With r2SCAN+rVV10, we obtain for a Ge_Sb× center (site 1 of 2) in trigonal GeSb₄Te₇ (supercell of 36 atoms) a calculated largest spacing between adjacent energy levels near the Fermi level of 0.292 eV and a calculated ε(lowest unoccupied) − ε(highest occupied) of 0.000 eV. In the lab, GeSb4Te7 (amorphous) shows an optical gap of 0.5 eV (film, optical transmission).
Calculations on perovskite CsCdF₃ with HSE06@PBE yield a calculated largest spacing between adjacent energy levels near the Fermi level of 5.297 eV and a calculated ε(lowest unoccupied) − ε(highest occupied) of 5.297 eV.
Calculations on GeSiO4 (space group C2) with PBEsol+D3(BJ) yield a calculated largest spacing between adjacent energy levels near the Fermi level of 4.173 eV and a calculated ε(lowest unoccupied) − ε(highest occupied) of 4.173 eV.
With DFT (PBEsol), we obtain for N substituting for O (site 3 of 4) in LaScSi2O7 (space group C2) (14.3% N) a calculated largest spacing between adjacent energy levels near the Fermi level of 2.763 eV and a calculated ε(lowest unoccupied) − ε(highest occupied) of 0.639 eV.
Calculations on Al6 N1 P5 (space group P31m) with HSE06@PBE yield a calculated largest spacing between adjacent energy levels near the Fermi level of 2.325 eV and a calculated ε(lowest unoccupied) − ε(highest occupied) of 2.325 eV.
Calculations on a V_Zn× center (site 2 of 4) in Cd2 Se3 Te3 Zn4 (space group P3m1) (supercell of 36 atoms) with SCAN yield a calculated largest spacing between adjacent energy levels near the Fermi level of 0.732 eV and a calculated ε(lowest unoccupied) − ε(highest occupied) of 0.000 eV.
With DFT (PBEsol), we obtain for ordered In₀.₅Al₀.₅Sb (space group Cm) a calculated largest spacing between adjacent energy levels near the Fermi level of 0.482 eV and a calculated ε(lowest unoccupied) − ε(highest occupied) of 0.482 eV.
With HSE06@PBE, we obtain for a V_H× center (site 1 of 3) in As3 H5 O10 (space group P-1) (supercell of 36 atoms) a calculated largest spacing between adjacent energy levels near the Fermi level of 3.067 eV, a calculated ε(lowest unoccupied) − ε(highest occupied) of 2.218 eV, a total spin moment ms of the cell of 1 Bohr magnetons and a largest local spin magnetic moment μ_spin of 0.420 Bohr magnetons.
Calculations on a Cl_O center (next to 2 Ti) in Ba1 O3 Ti1 (space group Amm2) (with 8.33% chlorine) with PBE0 yield a calculated largest spacing between adjacent energy levels near the Fermi level of 3.071 eV and a calculated ε(lowest unoccupied) − ε(highest occupied) of 0.000 eV. Measurements on undoped Ba1 O3 Ti1 (tetragonal, P4mm) find a band gap of 3.3 eV.
With DFT (PBE), we obtain for MgZnO2 (space group Cm) a calculated largest spacing between adjacent energy levels near the Fermi level of 1.803 eV and a calculated ε(lowest unoccupied) − ε(highest occupied) of 1.803 eV. In the lab, Mg0.5Zn0.5O (alloy) shows a band gap of 4.5 eV (film, metastable solid solution).
With DFT (PBEsol), we obtain for a V_Th× center in PbCl2-type ThO₂ (supercell of 24 atoms) a calculated largest spacing between adjacent energy levels near the Fermi level of 3.354 eV and a calculated ε(lowest unoccupied) − ε(highest occupied) of 0.000 eV. In the lab, undoped ThO2 (Fm-3m) shows a band gap of 5.75 eV.
Calculations on As substituting for S in wurtzite MgS (space group P63mc) (4.17% As) with r2SCAN meta-GGA yield a calculated largest spacing between adjacent energy levels near the Fermi level of 2.443 eV and a calculated ε(lowest unoccupied) − ε(highest occupied) of 0.834 eV.
With DFT (PBE), we obtain for Ge1 N6 Si2 Zn3 (space group P31m) (remark: doubtful) a calculated largest spacing between adjacent energy levels near the Fermi level of 0.295 eV.
Calculations on Pb4 Se4 Sn1 Te1 (space group Cm) with PBE0@PBE yield a calculated largest spacing between adjacent energy levels near the Fermi level of 0.995 eV and a calculated ε(lowest unoccupied) − ε(highest occupied) of 0.995 eV. Measurements on Pb4 Se4 Sn1 Te1 (alloy, Fm-3m) find a band gap of 0.14 eV (300 K, handbook value).
With HSE03, we obtain for Ge1 O8 Si2 Sn1 (space group Cmm2) a calculated largest spacing between adjacent energy levels near the Fermi level of 4.212 eV and a calculated ε(lowest unoccupied) − ε(highest occupied) of 4.212 eV.
Calculations on a Hᵢ× center in spinel MgIn₂O₄ (supercell of 28 atoms) with HSE06 hybrid DFT yield a calculated largest spacing between adjacent energy levels near the Fermi level of 2.919 eV and a calculated ε(lowest unoccupied) − ε(highest occupied) of 0.000 eV.
Calculations on a Nb_Zr center in Ba1 O6 Sr1 Zr2 (space group I-42m) (1 of 8 replaced) with r2SCAN+D3(BJ)-ATM (remark: doubtful: the moment doesn't fit the electron count, so bands are partly filled on this k-mesh) yield a calculated largest spacing between adjacent energy levels near the Fermi level of 3.594 eV and a calculated ε(lowest unoccupied) − ε(highest occupied) of 0.000 eV.
Calculations on a neutral Se-on-Sn antisite in a sheet of ZrSnSe4 (36-atom cell) with HSE06 hybrid DFT yield a calculated largest spacing between adjacent energy levels near the Fermi level of 0.432 eV.
Calculations on Al2 In1 O6 Sc1 (space group P-3m1) with HSE06 hybrid DFT yield a calculated largest spacing between adjacent energy levels near the Fermi level of 4.644 eV and a calculated ε(lowest unoccupied) − ε(highest occupied) of 4.644 eV.
Calculations on Ga substituting for In in InF3 (space group R-3c) (1 in 8) with HSE06@PBE yield a calculated largest spacing between adjacent energy levels near the Fermi level of 6.013 eV and a calculated ε(lowest unoccupied) − ε(highest occupied) of 6.013 eV. In the lab, undoped InF3 (R-3c) shows a band gap of 8.2 eV.
With DFT-LDA, we obtain for a V_Si× center in O3 Si1 Zn1 (space group R32) (supercell of 40 atoms) (remark: doubtful: the moment doesn't fit the electron count, so bands are partly filled on this k-mesh) a calculated largest spacing between adjacent energy levels near the Fermi level of 3.488 eV and a calculated ε(lowest unoccupied) − ε(highest occupied) of 0.000 eV.
With PBE0@PBE, we obtain for SrCaSTe (space group R3m) a calculated largest spacing between adjacent energy levels near the Fermi level of 3.100 eV and a calculated ε(lowest unoccupied) − ε(highest occupied) of 3.100 eV.
With HSE06 hybrid DFT, we obtain for Fe substituting for Ge (site 2 of 2) in SnGe2N4 (space group Cc) (12.5% Fe) (remark: doubtful) a calculated largest spacing between adjacent energy levels near the Fermi level of 1.084 eV.
With HSE06@PBE, we obtain for a Ga_In× center in Al1 Ga1 In2 O6 (space group P-6m2) (supercell of 30 atoms) a calculated largest spacing between adjacent energy levels near the Fermi level of 3.671 eV and a calculated ε(lowest unoccupied) − ε(highest occupied) of 3.671 eV.